## cubic Hf₃N₄, neutral interstitial nitrogen, 28-atom supercell, N-rich conditions
r²SCAN results
remark: doubtful
formation energy: 4.25 eV

## hcp Tc (P63/mmc), (10-10) surface, 9.4 Å film
GGA-PBEsol results
work function: 4.55 eV
experiment: Tc (P63/mmc): work function = 4.88 eV (polycrystal)

## Cd3Zn3S4Se2 (P3m1)
SevenNet-0 (machine-learned potential) results
bulk modulus: 56 GPa

## ordered Zn₀.₇₅Cd₀.₂₅O (Pm3̄m)
GGA-PBEsol results
remark: doubtful: the cell and its end members may not have kept one structure
energy of mixing from CdO and ZnO in the Fm-3m structure: 90.31 meV/atom

## Mg₂ZnO₃ (Cmc2₁)
GGA-PBE results
mean distance from Mg to its 4 nearest neighbours: 1.988 Å

## graphite (C) (P6₃/mmc), neutral interstitial carbon, supercell size: 36 atoms, reference: pure elements
LDA results
remark: doubtful: it includes the strain energy of another functional's geometry
formation energy: 7.19 eV

## ZrNiAl (101̄0) surface (P6̄2m), d_slab = 17.9 Å
LDA results
density of states within about 0.2 eV of the Fermi level: 0.652 states/eV per atom

## In₃PAs₂ (112̄0) surface (P3m1), d_slab = 8.6 Å
HSE results
theoretical smallest direct gap: 1.562 eV
experiment: bulk In3PAs2 (alloy, F-43m): band gap = 0.7 eV (0 K, transmission edge and photoluminescence)

## TiSnS₄ (P2/m), 2D sheet, 1-layer-thick film
r2SCAN+rVV10 results
ionization potential: 6.73 eV

## TiAu₂ (001) surface (I4/mmm), d_slab = 4.2 Å
GGA-PBEsol results
surface energy: 1.72 J/m2

## FeCo₂Si (110) surface (Fm3̄m), d_slab = 3.9 Å
GGA-PBE results
work function: 4.75 eV

## K₄ZnP₂ (112̄0) surface (R3̄m), d_slab = 14.1 Å
LAK results
electron affinity: 2.18 eV

## Na2LiN3O6 (Cm), neutral N vacancy (2-fold site), 24-atom cell
HSE06@PBE results
theoretical gap between filled and empty levels: 2.659 eV
net spin moment of the cell: 1 μB
largest spin moment on one atom: 0.309 μB

## L10 PdNi
GGA-PBEsol results
density of states within about 0.2 eV of the Fermi level: 1.605 states/eV per atom
mean Fermi velocity: 2.848 10⁵ m/s
spin polarisation near the Fermi level: -74.95 %
largest spin moment on one atom: 0.810 μB

## GeBi₂Te₄ (R3m), 2D sheet, 1-layer-thick film
PET-OMat-S (machine-learned potential) results
remark: doubtful: it includes the strain energy of another functional's geometry
formation energy: -0.15 eV/atom

## Zn4ZrP2As2 (P4/mmm), neutral P-on-Zn antisite, 36-atom cell, from the pure elements
PET-OMAD-S (machine-learned potential) results
formation energy: 0.68 eV

## ordered LaGa₀.₅Al₀.₅O₃ (I4/m)
SevenNet-l3i5 (machine-learned potential) results
formation energy: -2.99 eV/atom

## AsSbCl3I3 (P3), sheet, 2 layers
HSE results
remark: doubtful
electron affinity: 4.01 eV

## Ta₃CN₂ (R32)
r²SCAN results
density of states within about 0.4 eV of the Fermi level: 0.418 states/eV per atom
highest zone-centre vibration of the computed cell: 638.0 cm⁻¹
energy of mixing from TaN and TaC in the P-6m2 structure: -27.11 meV/atom

## ordered Ta₀.₅Nb₀.₅Co₃ (P6̄m2)
r²SCAN results
density of states within about 0.4 eV of the Fermi level: 0.870 states/eV per atom

## ordered Mg₀.₅Cd₀.₅Ag (Fm3̄m), neutral cadmium on the magnesium site, 32 atoms per supercell
RPBE results
density of states within about 0.4 eV of the Fermi level: 0.274 states/eV per atom

## FeCoNi, (001)-cut slab, thickness ≈ 12 Å, indices referred to the ordered cell
BLYP results
work function: 4.41 eV

## WO₃ (P4/mmm), at a (001) biaxial strain of +2%
WC results
theoretical widest gap near the Fermi level: 0.302 eV
theoretical gap between filled and empty levels: 0.302 eV
experiment: unstrained WO3 (P21/c): band gap = 2.7 eV (indirect)

## PtCuSn2 (Pnnm)
PET-OMat-S (machine-learned potential) results
remark: without LO-TO splitting
highest zone-center phonon: 234 cm-1

## Ti2Ni2SnSi (Pmn21)
GGA-PBEsol results
density: 6.859 g/cm³
mean distance to the nearest neighbour: 2.410 Å
lattice constant a: 3.773 Å
lattice constant b: 6.517 Å
lattice constant c: 7.087 Å
mean distance from Sn to its 9 nearest neighbours: 2.673 Å

## NbW₂MoSe₈ (P3m1), phosphorus substitutional on selenium (site 4 of 8), 1 of 24 replaced
LDA results
remark: doubtful
density of states within about 0.4 eV of the Fermi level: 0.298 states/eV per atom

## GeSb2Se2Te2 (R3m), sheet, 1 layer
HSE results
remark: doubtful
ionization potential: 5.91 eV

## ordered Mg₀.₅Cd₀.₅S₀.₅Se₀.₅ (112̄0) surface (P3m1), d_slab = 8.3 Å
GGA-PBEsol results
electron affinity: 3.93 eV

## ordered In₀.₆Al₀.₄P₀.₆As₀.₄ (R3m)
PET-MAD-S 1.6 (machine-learned potential) results
shear modulus (Hill average): 32.48 GPa
Young's modulus (Hill average): 83.70 GPa
elastic constant C11: 113.6 GPa
elastic constant C12: 44.76 GPa
elastic constant C13: 36.63 GPa
elastic constant C33: 130.6 GPa

## ordered La₂S₁.₅Te₁.₅ (Cm), iodine substitutional on tellurium (site 3 of 3), 1 of 9 replaced
r2SCAN+D3(BJ)-ATM results
remark: doubtful: the moment doesn't fit the electron count, so bands are partly filled on this k-mesh
net spin moment of the cell: 0.722 μB
largest spin moment on one atom: 0.024 μB

## ZrN (101̄0) surface (P6₃/mmc), d_slab = 11.0 Å
GGA-PBEsol results
surface energy: 1.75 J/m2

## NbMoS₄ (Cm), bismuth substitutional on sulfur (site 1 of 4), 1 of 24 replaced
PBE+D3(BJ) results
substitution energy: 1.80 eV